Calculated properties

1. LiGaSTe [Aem2]: PBE volume 26 Å³/atom
2. fcc Ca [Fm-3m]: LDA volume 38 Å³/atom; vs expt.: volume = 43.93 Å³/atom (298 K, diffraction)
3. rhombohedral Sb [R-3m], -0.5% biaxial strain in the (0001) plane: PBEsol volume 30 Å³/atom; vs expt.: unstrained Sb (R-3m): volume = 30.21 Å³/atom (299 K, diffraction)
4. La6AlSb [P4/mmm]: PBEsol volume 29 Å³/atom
5. PtPdTe2Se2 [P3m1], +3% uniaxial strain parallel to [11-20]: PBEsol volume 22 Å³/atom
6. Li6AsPO8 [P23]: SevenNet-0 (machine-learned potential) volume 10 Å³/atom
7. Pb5C3Ge2 [R3m]: PBEsol volume 23 Å³/atom
8. PbCdO2 [P4/mmm]: r2SCAN volume 15 Å³/atom
9. Sn2GeC [P-4m2]: PET-OMat-S (machine-learned potential) volume 23 Å³/atom
10. LaTiO2S [P4/mmm]: PBEsol volume 15 Å³/atom
11. MnP-type NiSi [Pnma], -2% (010) biaxial strain: MACE-MPA-0 (machine-learned potential) volume 12 Å³/atom; vs expt.: unstrained NiSi (Pnma): volume = 12.15 Å³/atom (diffraction)
12. Hf2NbO6 [P-3m1], +0.75% uniaxial strain along [1-100]: PBEsol volume 10 Å³/atom
13. 3R-WS2 [R3m], at 4.5 GPa: PBE+D3(BJ) volume 16 Å³/atom; vs expt.: WS2 (R3m) at ambient pressure: volume = 17.74 Å³/atom (diffraction)
14. NiCu [P-6m2], -1% (0001) biaxial strain: MEAM (force field) volume 11 Å³/atom
15. Mg2Al5 [I4/mmm]: MEAM (force field) volume 18 Å³/atom
16. Pb2HfTiO6 [P4/mmm], at 2 GPa: PBE volume 13 Å³/atom
17. rutile SnO2 [P42/mnm]: PBEsol volume 12 Å³/atom; vs expt.: volume = 11.91 Å³/atom (diffraction)
18. TiIr3O8 [C2/m], pressure: 10 GPa: vdW-DF volume 11 Å³/atom
19. Cu5Ni [P-6m2]: MACE-MPA-0 (machine-learned potential) volume 12 Å³/atom
20. demicheleite-(Cl) (BiSCl), -4.5% uniaxial strain parallel to [010]: CHGNet 0.3.0+D3(BJ) (machine-learned potential) (remark: doubtful: it relaxed to a cell whose proportions differ from the given one's by over 8%) volume 23 Å³/atom; vs expt.: unstrained BiSCl (Pnma): volume = 25.33 Å³/atom (diffraction)
21. rocksalt GeS [Fm-3m]: LDA volume 18 Å³/atom; vs expt.: GeS (Pnma): volume = 20.48 Å³/atom (diffraction)
22. MgCdZn2Te4 [Cm]: PBEsol volume 31 Å³/atom
23. rutile TaO2 [P42/mnm], at 6 GPa: PBEsol volume 11 Å³/atom; vs expt.: TaO2 (I41/a) at ambient pressure: volume = 11.31 Å³/atom (diffraction)
24. CdMnS2 [Cm], -1.6% uniaxial strain parallel to [010]: PBEsol volume 22 Å³/atom